[PBE0@PBE] Bi₂Te₂Se, 2D sheet: calculated lowest direct band-gap energy E_dir = 2.257 eV
[HSE03] GeSi₂N₄ (space group R3m, #160), under uniaxial strain of +3% in the [0001] direction, other dimensions fixed: calculated lowest direct band-gap energy E_dir = 3.329 eV
[DFT (PBEsol)] vacancy-ordered double perovskite Cs₂TeCl₆ (space group Fm3̄m, #225), (001) plane strained biaxially by -1%: calculated lowest direct band-gap energy E_dir = 2.771 eV
[DFT (LDA)] HfF₂Br₂ (space group Cmmm, #65): calculated lowest direct band-gap energy E_dir = 2.248 eV
[GW (G₀W₀@PBE)] WMo3S5Se3 (space group Pm): calculated lowest direct band-gap energy E_dir = 1.597 eV
[hybrid DFT (HSE06)] Cu₄In₃ScO₈ (space group P2/m, #10), fixed Cu₄In₃GaO₈ cell: calculated lowest direct band-gap energy E_dir = 2.246 eV
[r2SCAN+D3(BJ)] Hg₃SO₆ (space group P3₁21, #152), under biaxial strain of +2.4% in the (0001) plane, other dimensions fixed: calculated lowest direct band-gap energy E_dir = 0.920 eV
[PBE0] Cu2AlGaS4 (space group I-4), -3% biaxial strain in the (001) plane, other dimensions held: calculated lowest direct band-gap energy E_dir = 3.429 eV
[DFT (r2SCAN)] Ge₃Hf₂SnO₉ (space group P3m1, #156): calculated lowest direct band-gap energy E_dir = 3.803 eV
[HSE06@PBE] MgZnW2O8 (space group P2), -1.2% uniaxial strain along [001]: calculated lowest direct band-gap energy E_dir = 5.017 eV
[DFT (LDA)] ZnGeN₂ (space group R3m, #160), +2.25% [112̄0]/[11̄00] shear strain (remark: doubtful: the gap is so narrow that the bands may be crossed or inverted): calculated lowest direct band-gap energy E_dir = 0.040 eV; vs observed: unstrained ZnGeN2 (Pna21): band gap = 3.4 eV (direct)
[hybrid DFT (HSE06)] InTe, 2D sheet: calculated lowest direct band-gap energy E_dir = 2.054 eV
[mBJ] Pb₂HfZrO₆ (space group P4/mmm, #123), fixed Pb₂HfTiO₆ cell: calculated lowest direct band-gap energy E_dir = 3.444 eV
[DFT (LDA)] ZrSiC₂ (space group P6₃mc, #186): calculated lowest direct band-gap energy E_dir = 0.803 eV
[RPBE] MoSeTe (space group P-3m1): calculated lowest direct band-gap energy E_dir = 1.264 eV
[PBE0] tetragonal PbTiO₃ (space group P4mm, #99), (110) plane strained biaxially by +2%: calculated lowest direct band-gap energy E_dir = 4.632 eV
[revPBE+D3(BJ)] α-cristobalite SiO2 (space group P41212): calculated lowest direct band-gap energy E_dir = 5.879 eV; vs observed: SiO2 (P42/mnm): optical gap = 8.75 eV (single crystal, 290 K, optical absorption threshold)
[PBE0@PBE] HfSn3Se6S2, sheet: calculated lowest direct band-gap energy E_dir = 1.641 eV
[DFT (r2SCAN)] cubic perovskite CsCaBr₃, 1.5 GPa: calculated lowest direct band-gap energy E_dir = 5.539 eV
[HSE06@PBE] MgZnSi2As4 (space group I-4), -3.6% uniaxial strain along [110], other dimensions held: calculated lowest direct band-gap energy E_dir = 1.707 eV
[DFT (r2SCAN)] HfTiO₄ (space group Pc, #7), under biaxial strain of -2.4% in the (001) plane, other dimensions fixed: calculated lowest direct band-gap energy E_dir = 3.509 eV
[DFT (LDA)] InVN₂Cl₂ (space group Cm, #8), under biaxial strain of -3% in the (100) plane, other dimensions fixed: calculated lowest direct band-gap energy E_dir = 1.206 eV
[rev-vdW-DF2] LiAgCl₂ (space group P4/mmm, #123): calculated lowest direct band-gap energy E_dir = 3.542 eV
[rev-vdW-DF2] SnGeSb₄Te₈ (space group R3̄m, #166): calculated lowest direct band-gap energy E_dir = 0.163 eV